[r2SCAN+D3(BJ)-ATM] BaSrBi₂S₅ [Cm] (remark: doubtful): mh* (harmonic average over directions) = 0.422 m_e
[hybrid DFT (HSE06)] AuGaSTe [Cc]: calculated electronic band gap = 2.4 eV
[DFT (r2SCAN)] Ta₂NbRu [Fm3̄m]: D(E) averaged from about 0.2 eV below to about 0.2 eV above EF = 0.610 states/eV per atom, mean magnitude of the group velocity on the Fermi surface = 4.873 10⁵ m/s, Voigt–Reuss–Hill shear modulus = 92.82 GPa, Young's modulus E in the Hill approximation = 245.9 GPa, elastic stiffness constant C11 = 400.5 GPa, elastic stiffness constant C12 = 150.1 GPa
[DFT (PBEsol)] Ge₄SSeTe₂ [R3m], -1% equibiaxial strain in (0001): strain energy per atom = 1.614 meV per atom, mean in-plane stress σ∥ (positive = tensile) = -1.124 GPa
[hybrid DFT (HSE06)] Co₂LiSn [Fm3̄m] (remark: doubtful: a missing or small moment may come from starting with too little spin, or none): formation energy = 0.2 eV atom⁻¹
[hybrid DFT (HSE06)] Ca₂NH [P3̄m1]: calculated electronic band gap = 2.6 eV
[r2SCAN+D3(BJ)+SOC] Bi3AlSe6 [R3m]: formation energy = -0.4 eV atom⁻¹
[r2SCAN+SOC] Zr₂MoCN [C2]: formation energy = -0.9 eV atom⁻¹
[r2SCAN+D3(BJ)] SiSSe [Cmmm]: atomic volume = 25 Å³ per atom
[SevenNet-l3i5 (machine-learned potential)] karrooite (MgTi₂O₅) (remark: without LO-TO splitting): highest phonon wavenumber at q = 0 (without LO–TO splitting) = 752 cm⁻¹; vs measured: highest zone-centre phonon 784 cm⁻¹ (at room temperature, by Raman spectroscopy, on a powder)
[hybrid DFT (HSE06)] Ni₂PdPt₃Sb₆ [R3̄]: D(E) averaged from about 0.4 eV below to about 0.4 eV above EF = 0.365 states/eV per atom, highest Γ-point phonon frequency of the simulation cell = 215.6 cm⁻¹, formation energy referenced to the P3̄m1 phases of NiPtSb₂ and PdPtSb₂ = 12.80 meV per atom
[DFT (PBEsol)] IrPtGe [F4̄3m]: atomic volume = 16 Å³ per atom
[r2SCAN+D3(BJ)] Mg₄ZnO₅ [I4/m] (remark: without LO-TO splitting): highest phonon wavenumber at q = 0 (without LO–TO splitting) = 549 cm⁻¹
[SevenNet-0 (machine-learned potential)] Y₃RhGa₃Si₂ [P6̄2m]: Voigt–Reuss–Hill shear modulus = 22.96 GPa, Young's modulus E in the Hill approximation = 63.26 GPa, elastic stiffness constant C11 = 98.86 GPa, elastic stiffness constant C12 = 74.60 GPa, elastic stiffness constant C13 = 72.67 GPa, elastic stiffness constant C33 = 150.8 GPa
[PET-OMat-S (machine-learned potential)] Y₄Hf₃ZrPb₄ [C2/m]: formation energy = -0.3 eV atom⁻¹
[hybrid DFT (HSE06)] WPt [Amm2]: formation energy = -0.2 eV atom⁻¹